Fe-Cu compound FeCu2 (Fmmm), +1.5% equibiaxial strain in (001), other strain components zero by DFT-PBEsol (remark: not the ground state) → density of states within about 0.4 eV of the Fermi level 1.288 states/eV per atom, largest spin moment on one atom 2.192 μB, mean in-plane stress, positive in tension 4.593 GPa
SRO (Pnma) by DFT (r2SCAN) → net moment 0.40 μB/atom; vs measured: saturation moment per atom 0.28 μB (orthorhombic distorted perovskite (GdFeO3 type), high-field magnetization)
Pb2Hg3Se2Te3 (C2/m) by DFT (r2SCAN) → density 8.804 g/cm³, mean distance to the nearest neighbour 2.892 Å, lattice constant a 14.53 Å, lattice constant b 4.373 Å, lattice constant c 10.65 Å, β of the conventional cell 119.8 °
CuAl3P2Te2 (P-4m2) by vdW-DF-cx → lowest optical phonon at the zone centre (negative if imaginary) 46.72 cm⁻¹
uranium palladium arsenide UPdAs2 (P4/nmm) by hybrid DFT (HSE06) (remark: doubtful) → energy of formation -1.04 eV/atom
Co-Fe-Ni compound Co4Fe3Ni (P-4m2) by DFT (r2SCAN) (remark: doubtful: it includes the strain energy of another functional's geometry) → energy of formation -0.03 eV/atom
nickel disulfide (P-3m1) by r²SCAN+D3(BJ) → density 4.424 g/cm³, mean distance to the nearest neighbour 2.249 Å, lattice constant a 3.346 Å, lattice constant c 4.755 Å, mean distance from the S site to its 3 nearest neighbours 2.249 Å; vs measured: NiS2 (pyrite type, Pa-3): density 4.437 g/cm³ (X-ray density)
lanthanum zirconate (P21) by DFT-PBEsol → energy of formation -3.53 eV/atom; vs measured: La2Zr2O7 (Fd-3m): formation enthalpy -4102 kJ/mol (powder, 298 K, high-temperature oxide melt drop solution calorimetry)
MgSc2Se2S2 (C2) by DFT (r2SCAN) → density 2.868 g/cm³, mean distance to the nearest neighbour 2.486 Å, lattice constant a 12.89 Å, lattice constant b 5.768 Å, lattice constant c 5.828 Å, β of the conventional cell 116.0 °
C2H8MnN2O4Te2 (P21/c), at 8 GPa by HLE16 → largest spin moment on one atom 4.656 μB
Ni-Pt-Cu compound Ni4Pt4Cu (I4/mmm), (110)-plane biaxial strain: -1.5% by DFT-PBEsol → strain normal to the (110) plane 1.948 %
Mn-Ni-Al compound MnNiAl2 (P4/mmm) by DFT-PBEsol → net moment 0.52 μB/atom; vs measured: Ni0.5Mn0.5Al (alloy, Pm-3m): saturation moment per atom 0.385 μB (4 K, vibrating sample magnetometry)
beryllium cadmium mercury selenide Be6CdHgSe8 (F-43m) by DFT (r2SCAN) → energy of formation -0.74 eV/atom
ZrMo2O8 (C2/m), +0.8% uniaxial strain along [001] by r²SCAN+D3(BJ) → longest distance from O to its first shell of neighbours 1.795 Å, mean transverse strain -0.059 %
Mo2Re2S7Se (P3m1), pressurized to 0.5 GPa by vdW-DF3-opt1 → density of states within about 0.4 eV of the Fermi level 0.520 states/eV per atom
Li2SiWO6 (R3) by DFT-PBEsol → volume 9.7 Å³/atom